Ge3C6O6N2H14 (P21212): theory against experiment

Volume
- calculated, HSE06+D3: 9.27 Å³/atom
- calculated, r²SCAN+rVV10: 9.21 Å³/atom
- experiment: 9.65 Å³/atom (295 K, diffraction)